crystal, space group, theory, remark, E_form [eV atom⁻¹], experiment
Ta₄AlC₃, "P6₃/mmc, no. 194", "r²SCAN, corrected for spin-orbit coupling", -, -0.58, -
Ba3Dy2P4S16, Pbcn, rVV10, -, -1.24, -
layered LiVO₂, -, vdW-DF-cx, -, -2.36, -
spinel tritin tetranitride, -, r²SCAN+D3, -, 0.00, -
Hf₃Si₂, "P4/mbm, no. 127", GGA-PBE, -, -0.80, -
Pb₃(B₃O₇)(NO₃), "Pnma, no. 62", GGA-PBEsol, -, -1.67, -
NdB6, Pm-3m, GGA-PBEsol, -, -0.47, "formation enthalpy -327 kJ/mol, or -0.484 eV per atom (at 298 K)"
alpha-dibismuth trimolybdenum dodecaoxide, -, r²SCAN+D3, D3 may have made this false, -1.92, -
RbCuZrS₃, "Cmcm, no. 63", optB88-vdW, -, -1.41, -
BaZnP₂O₇ (barium zinc diphosphate), "P-1, no. 2", HSE, -, -2.53, -
rock-salt magnesium monosulfide, -, "MACE-MPA-0 (a learned potential that was trained on PBE), at its own relaxed structure and not DFT's", -, -1.42, formation enthalpy -346 kJ/mol (298.15 K)
Ba₈Sn₄S₁₅, "Pca2₁, no. 29", DFT-LDA, -, -1.55, -
BN, F-43m, HSEsol, -, -1.42, "formation enthalpy -266.8 kJ/mol (cubic (c-BN), 298 K, fluorine combustion calorimetry)"
hexagonal Laves phase zirconium dialuminide, -, MS2, -, -0.57, "formation enthalpy -168.9 kJ/mol (C14 Laves, MgZn2 type (hP12), 298 K, solution calorimetry in liquid Al)"
Bi2Fe4O9, Pbam, GGA-PBE, -, -1.25, -
B2 RuGa, "Pm-3m, no. 221", GGA-PBE, -, -0.26, "formation enthalpy -70.8 kJ/mol (powder, high-temperature direct synthesis calorimetry)"
Na₂Ga₂GeS₆, "Fdd2, no. 43", vdW-DF3-opt2, -, -0.84, -
ErAu₂, "I4/mmm, no. 139", "MACE-MPA-0 (a learned potential that was trained on PBE), at its own relaxed structure and not DFT's", -, -0.89, -
Co2TiSi, Fm-3m, r²SCAN, -, -0.69, "formation enthalpy -245.6 kJ/mol (powder, 298 K, high-temperature direct synthesis calorimetry)"
ZrGeTe4, Cmc21, GGA-PBEsol, -, -0.52, -
BaCuSF (barium copper sulfide fluoride), "P4/nmm, no. 129", GGA-PBE, -, -2.05, -
TlBiS2, R-3m, BEEF-vdW, -, -0.46, -
Co₂B (dicobalt boride), "I4/mcm, no. 140", r²SCAN+D3, -, -0.20, -
Sr(N3)2, Fddd, B3LYP, -, -0.07, formation enthalpy 8.8 kJ/mol (298 K)